[DFT (PBEsol)] Hg4Cr2As3I3 [Pm], no spin: near-Fermi-level density of states (DOS, window half-width ≈ 0.4 eV) = 0.905 states/eV per atom, total energy with respect to the ferromagnetically initialized calculation = 1022 meV per Cr atom
[DFT (PBE)] hexagonal disilver oxide [P-3m1], uniaxial strain ε = -1% along [11-20]: average volume per atom = 14.7 Å³ per atom [expt.: unstrained Ag2O (Pn-3m): volume 17.98 Å³/atom (diffraction)]
[MACE-MPA-0 (machine-learned potential)] YIn3N4 [Cmmm]: enthalpy of formation = -0.24 eV per atom
[vdW-DF-cx] Ag5CdSn2 [Pmm2], uniaxial strain ε = -1% along [100]: near-Fermi-level density of states (DOS, window half-width ≈ 0.2 eV) = 0.245 states/eV per atom, E(ε) − E(0) = 0.273 meV per atom, uniaxial stress σ (positive in tension) = -0.729 GPa